{"formula": "rhombohedral BiI3", "experiment": "a = 7.5, c = 20.65 Å (DO5)", "xc": "AM05", "remark": "it relaxed far from the starting structure", "lattice constant a [Å]": 7.774, "lattice constant c [Å]": 36.164}
{"formula": "CsCdAuS2", "sg": "Cmme, no. 67", "experiment": "a = 6.583, b = 14.055, c = 6.037 Å (diffraction, on the paper's own axes)", "xc": "B3LYP", "lattice constant a [Å]": 6.998, "lattice constant b [Å]": 14.397, "lattice constant c [Å]": 6.357}
{"formula": "Gd2CuO4", "sg": "I4/mmm, no. 139", "experiment": "a = 3.892, c = 11.878 Å (295 K, X-ray diffraction)", "xc": "r2SCAN+U", "lattice constant a [Å]": 3.887, "lattice constant c [Å]": 11.839}
{"formula": "tistarite (Ti2O3)", "experiment": "a = 5.172, c = 13.68 Å", "xc": "PBE+D3", "lattice constant a [Å]": 5.068, "lattice constant c [Å]": 13.881}
{"formula": "BiTaO4", "sg": "Pnna", "experiment": "a = 5.638, b = 11.773, c = 4.961 Å (diffraction, on the paper's own axes)", "xc": "r2SCAN+rVV10", "lattice constant a [Å]": 5.634, "lattice constant b [Å]": 11.739, "lattice constant c [Å]": 4.959}
{"formula": "K3CdB5O10", "sg": "P2_1/c, no. 14", "xc": "BEEF-vdW", "lattice constant a [Å]": 7.753, "lattice constant b [Å]": 19.713, "lattice constant c [Å]": 8.498, "cell angle β [degrees]": 119.70}
{"formula": "full-Heusler Ru2MnGe", "experiment": "a = 5.985 Å (powder)", "xc": "revPBE+D3", "lattice constant a [Å]": 5.924}
{"formula": "antifluorite Li2Se", "experiment": "a = 6.01 Å (cF12)", "xc": "GGA-PBE", "lattice constant a [Å]": 6.007}
{"formula": "downeyite (SeO2)", "experiment": "a = 8.35, c = 5.08 Å (selenolite, 299 K, X-ray diffraction)", "xc": "r2SCAN+rVV10", "lattice constant a [Å]": 8.283, "lattice constant c [Å]": 5.065}
{"formula": "KAg2SbS3", "sg": "P-1, no. 2", "xc": "GGA-PBEsol", "lattice constant a [Å]": 6.692, "lattice constant b [Å]": 9.313, "lattice constant c [Å]": 10.778, "cell angle α [degrees]": 90.75, "cell angle β [degrees]": 92.86, "cell angle γ [degrees]": 90.57}
{"formula": "BaSn2S5", "sg": "Pccn, no. 56", "experiment": "a = 6.674, b = 10.607, c = 11.394 Å (293 K, diffraction, on the paper's own axes)", "xc": "LAK", "lattice constant a [Å]": 6.763, "lattice constant b [Å]": 10.875, "lattice constant c [Å]": 11.725}
{"formula": "1T-PtS2", "experiment": "a = 3.543, c = 5.039 Å (Cd(OH)2 type, 293 K, X-ray powder diffraction)", "xc": "r²SCAN", "lattice constant a [Å]": 3.553, "lattice constant c [Å]": 5.598}